First-principles data

At the DFT-PBE level, InVO₄ (indium orthovanadate) [I4̄m2, no. 119] shows a V/N of 13.1 A^3/atom. Experiment gives InVO4 (Cmcm) a volume of 13.53 Å³/atom (diffraction).
At the DFT-PBEsol level, Mg2HgZnO4 [Amm2] shows an electron effective mass m* of 0.20 m_0.